Simulation summary

Q: What does LDA give for tetragonal Pb$_{2}$CoZnO$_{4}$ (P4/mmm)?
A: The net magnetic moment μ is 0.24 μB/atom.

Q: What does PBE give for cubic K$_{2}$VAsO$_{6}$ (Fm$\bar{3}$m) (at 9 GPa) (remark: without LO-TO splitting)?
A: The maximum zone-center phonon frequency (no LO-TO splitting) is 812 cm⁻¹.

Task: estimate the PBE result for cubic Ca$_{3}$Pb (Pm$\bar{3}$m) (-1.6% uniaxial strain along [001]) (remark: doubtful).
Answer: average DOS within approximately ±0.2 eV of the Fermi level 0.292 states/eV per atom

Task: estimate the MACE-MPA-0 (machine-learned potential) result for CuMgO₂ (P6̄m2).
Answer: volume per atom 11.2 Å^3/atom

Task: estimate the LDA result for a sheet of FeGaO2Br2 (on the lattice of FeGaO2Cl2).
Answer: maximum site-projected spin moment 3.792 Bohr magnetons

Task: estimate the BLYP result for LiIrAu (Imma) (-2.4% uniaxial strain along [100]).
Answer: average DOS within approximately ±0.2 eV of the Fermi level 0.357 states/eV per atom

Q: What does r2SCAN+D3(BJ) give for rhombohedral Bi$_{8}$Te$_{9}$ (R$\bar{3}$m) (+2% biaxial strain in the (0001) plane, other dimensions held)?
A: The calculated VBM–CBM gap is 0.00 eV.

Task: estimate the HSEsol result for K2AgSbCl6 (Fm-3m).
Answer: calculated VBM–CBM gap 2.05 eV

Q: What does revPBE give for orthorhombic W$_{3}$TaGeSi$_{7}$ (Imm2)?
A: The average DOS within approximately ±0.4 eV of the Fermi level is 0.239 states/eV per atom.

Q: What does PBE give for fergusonite LaNbO$_{4}$ (C2/c) (+1% biaxial strain in the (010) plane)?
A: The calculated E$_{g}$^dir is 3.785 eV.
In the lab, unstrained LaNbO4 (monoclinic fergusonite, C2/c) shows a band gap of 4.35 eV (powder, UV-vis diffuse reflectance).

Q: What does LDA give for orthorhombic GaB$_{2}$N$_{2}$P (Amm2) (remark: doubtful)?
A: The direction-averaged hole mass m$_{h}$ (harmonic mean) is 0.665 m0.

Q: What does PBEsol give for rhombohedral PbHgTe$_{2}$ (R$\bar{3}$m)?
A: The E$_{f}$ is -0.18 eV/atom.

Q: What does r2SCAN give for tetragonal SrTiO$_{3}$ (I4/mcm)?
A: The calculated VBM–CBM gap is 2.31 eV.
As measured, it has a band gap of 3.26 eV (perovskite, single crystal, 3 K, optical absorption).

Q: What does MACE-MPA-0 (machine-learned potential) give for a 2D form of ZrS$_{2}$ (on the lattice of ZrSe2)?
A: The lowest Γ-point phonon frequency excluding acoustic modes (imaginary reported as negative) is 130.1 cm⁻¹.

Task: estimate the PET-OMat-S (machine-learned potential) result for rhombohedral TaNb$_{4}$N$_{5}$ (R$\bar{3}$m).
Answer: volume per atom 11.0 Å^3/atom

Q: What does r2SCAN give for AlBiFe₂O₆ (R3)?
A: The calculated E$_{g}$^dir is 1.406 eV.